Simulation summary

Task: estimate the DFT-HSE06 result for Sr2TiPtO6 in Fm-3m.
Answer: calculated smallest direct gap 2.675 eV and median energy of the optical transitions 7.201 eV

Task: estimate the N12 result for C7H8Se in P21 (remark: doubtful).
Answer: mean electron effective mass 1.73 m_e

Q: What does DFT-PBEsol give for MnFe4Al3 in P4/mmm (+1% [001] uniaxial strain)?
A: The lattice constant a is 2.795 Å, the lattice constant c is 11.50 Å, the density is 6.640 g/cm³, the mean distance to the nearest neighbour is 2.423 Å, the shortest distance from Fe to its first shell of neighbours is 2.387 Å and the longest distance from Fe to its first shell of neighbours is 2.964 Å.

Q: What does MACE-MPA-0 (machine-learned potential) give for Cu3Ge (tricopper germanide) in Pm-3m?
A: The volume is 13 Å³/atom.

Q: What does HSE12s give for Cd6SnO8 in Fm-3m (external pressure of 2 GPa)?
A: The calculated band gap is 1.8 eV.

Q: What does RPA@r²SCAN give for ScBi in Pm-3m?
A: The formation energy is -0.5 eV/atom.

Q: What does SevenNet-l3i5 (machine-learned potential) give for Mg4Nb2O9 in P63/m?
A: The formation energy is -2.6 eV/atom.
Measurements on Mg4Nb2O9 (P-3c1) find a formation enthalpy of -4424 kJ/mol, or -3.057 eV/atom (powder, DSC heat of reaction of MgO with Nb2O5).

Task: estimate the r²SCAN+D3(BJ) result for Ti6P3Se4S2 in C2/m (at the lattice parameters of Hf6P3Se4S2).
Answer: mean distance to the nearest neighbour 2.507 Å and mean distance from the Ti site to its 6 nearest neighbours 2.548 Å

Task: estimate the vdW-DF-C09 result for CaPbMo2O8 in I-4.
Answer: mean electron effective mass 1.94 m_e

Task: estimate the DFT (LDA) result for Ba8Cu3Au3Zn2 in P1 (remark: doubtful: it includes the strain energy of another functional's geometry).
Answer: formation energy -0.2 eV/atom

Task: estimate the DFT (LDA) result for NbPt7 in Fm-3m (remark: doubtful: it includes the strain energy of another functional's geometry).
Answer: formation energy -0.3 eV/atom

Task: estimate the HSE06+D3 result for C4H9N in P21/c ([100], [010] shear strain component = +4.5%).
Answer: energy relative to the unstrained cell 0.345 meV/atom and shear stress 0.296 GPa

Q: What does DFT-PBEsol give for Sn2Ge5Te7 in R-3m (-1% [0001] uniaxial strain) (remark: doubtful: the gap is so narrow that the bands may be crossed or inverted)?
A: The calculated smallest direct gap is 0.046 eV.

Task: estimate the rev-vdW-DF2 result for Ba2SBr2 in R-3m (at the lattice parameters of Pb2SBr2).
Answer: bulk modulus 50 GPa

Q: What does TASK give for stannite-type Cu2HgSiTe4 (external pressure of 2 GPa)?
A: The calculated smallest direct gap is 0.732 eV.

Task: estimate the DFT-PBEsol result for cubic Laves phase NpIr2.
Answer: lattice constant a 7.450 Å, density 19.96 g/cm³ and mean distance to the nearest neighbour 2.786 Å
Experimentally, it has a = 7.509 Å (diffraction).